DFT results

C1 Mg1 N2 [R$\bar{3}$m, #166] by HSE06 hybrid DFT → E$_{form}$ -0.64 eV atom⁻¹ [measured: formation enthalpy -60.3 kcal/mol (298 K)]
TiNb2V3N6 [P1], neutral N vacancy (site 4 of 6), 36-atom cell, from the pure elements by SevenNet-l3i5 (machine-learned potential) → defect formation energy 1.13 eV
Cd4 S3 Sn1 Te2 [Cm, #8], neutral Te-site vacancy (next to 3 Cd and 3 Sn), relative to the pure elements, supercell of 30 atoms by GGA-PBEsol → defect formation energy 1.26 eV
Lu1 Pd2 Si1 [Pnma, #62] by OFR2 (remark: doubtful: it includes the strain energy of another functional's geometry) → E$_{form}$ -0.96 eV atom⁻¹
Ca1 P2 Zr1(11$\bar{2}$0) slab [R3m, #160], slab thickness = 9.4 Å by GGA-PBEsol → theoretical bandgap energy 0.00 eV
Ba1 Cu1 F1 Se1(100) slab [P4/nmm, #129], slab thickness = 8.3 Å by GGA-PBEsol → VBM depth below vacuum 3.43 eV [measured: Ba1 Cu1 F1 Se1 (P4/nmm): ionisation energy 5.17 eV (film, XPS/UPS)]
BeZnTe2 [I-42d], (110) surface, 6.2 Å film by r2SCAN meta-GGA → theoretical direct gap E$_{g}$,dir 2.093 eV
Ag3 Au1 In4 Sn4 [P$\bar{4}$3m, #215] by MACE-MPA-0 (machine-learned potential) → polycrystalline shear modulus in the Voigt-Reuss-Hill approximation 13.43 GPa, isotropic Young's modulus in the Voigt–Reuss–Hill (VRH) scheme 37.06 GPa, ω$_{max}$(Γ) of the simulation cell 129.6 1/cm, formation energy referenced to the F$\bar{4}$3m phases of AgInSn and AuInSn 1.572 meV atom⁻¹, Hill-averaged Poisson ratio 0.380, v$_{L}$ (polycrystal) 2.974 km s⁻¹
Ag3 S3 Se1 V1 [R3m, #160] by HSE06 hybrid DFT → theoretical largest eigenvalue gap in the neighborhood of the Fermi level 1.691 eV, theoretical gap between the highest occupied and lowest unoccupied levels 1.691 eV
Cl1 I1 Ta2 Te8 [P1, #1] by r2SCAN+D3(BJ) → directionally averaged hole effective mass (harmonic mean) 0.627 m₀, formation energy referenced to the P$\bar{1}$ phases of TaTe$_{4}$I and TaTe$_{4}$Cl 5.638 meV atom⁻¹
Ac4CoCl5 [Immm] by GGA-PBEsol → E$_{form}$ -1.66 eV atom⁻¹
NbIr2Rh [P4/mmm], neutral C interstitial, 32-atom cell by vdW-DF-cx → density of states within about 0.4 eV of the Fermi energy 0.478 states/eV per atom
Ca1 Ga1 Li1 N2(010) slab [P2$_{1}$/c, #14], slab thickness = 3.4 Å by HSE06 hybrid DFT → average nearest-neighbor distance ⟨d$_{NN}$⟩ 1.952 angstrom, vertical distance between the film's topmost and bottommost nuclei 2.396 angstrom, minimum distance between any two atoms 1.837 angstrom
Co1 Cu1(0001) slab [R$\bar{3}$m, #166], slab thickness = 16.4 Å by HSE06 hybrid DFT → work function Φ 4.59 eV
Co4 Fe1 Pt1 [P6/mmm, #191] by HSE06 hybrid DFT (remark: doubtful: it includes the strain energy of another functional's geometry) → E$_{form}$ -0.19 eV atom⁻¹
F6 Fr2 In1 Na1(110) slab [Fm$\bar{3}$m, #225], slab thickness = 12.7 Å by HSE06 hybrid DFT → VBM depth below vacuum 8.84 eV
Pt8 Ru1(110) slab [I4/mmm, #139], slab thickness = 11.7 Å by GAM → work function Φ 5.37 eV
Co1 Ni1 Ru2(11$\bar{2}$0) slab [P$\bar{6}$m2, #187], slab thickness = 7.8 Å by OFR2 → density of states within about 0.2 eV of the Fermi energy 1.322 states/eV per atom, spin polarisation near the Fermi level -10.29 %, maximum local spin moment 1.710 μ_B
Ge2 La1 Pt1 Rh1 [P4/nmm, #129] by MACE-MPA-0 (machine-learned potential) → polycrystalline shear modulus in the Voigt-Reuss-Hill approximation 38.39 GPa, isotropic Young's modulus in the Voigt–Reuss–Hill (VRH) scheme 103.5 GPa, C$_{11}$ 169.2 GPa, C$_{12}$ 65.77 GPa, C$_{13}$ 98.04 GPa, C$_{33}$ 157.9 GPa
Ga5 In1 Sb6 [P$\bar{4}$m2, #115], Cd on the Ga site (site 3 of 3), 1 out of 10 by HSE06 hybrid DFT (remark: doubtful: it includes the strain energy of another functional's geometry) → energy of substitution 0.87 eV
Co1 Nb1 Si1 [P$\bar{6}$2m, #189] by MACE-MPA-0 (machine-learned potential) → polycrystalline shear modulus in the Voigt-Reuss-Hill approximation 106.8 GPa, isotropic Young's modulus in the Voigt–Reuss–Hill (VRH) scheme 275.6 GPa, C$_{11}$ 316.7 GPa, C$_{12}$ 142.9 GPa, C$_{13}$ 185.5 GPa, C$_{33}$ 325.3 GPa
Ni4 Si1 [I4/m, #87] by HSE06 hybrid DFT → density of states within about 0.4 eV of the Fermi energy 0.631 states/eV per atom
Ni1 P1 Pd1(100) slab [P4/nmm, #129], slab thickness = 14.3 Å by DFT-LDA → work function Φ 5.37 eV
two-layer pseudowollastonite (CaSiO$_{3}$) by r2SCAN+D3(BJ) → E$_{form}$ -3.30 eV atom⁻¹ [measured: formation enthalpy -388.9 kcal/mol, or -3.373 eV/atom (pseudowollastonite, 298 K)]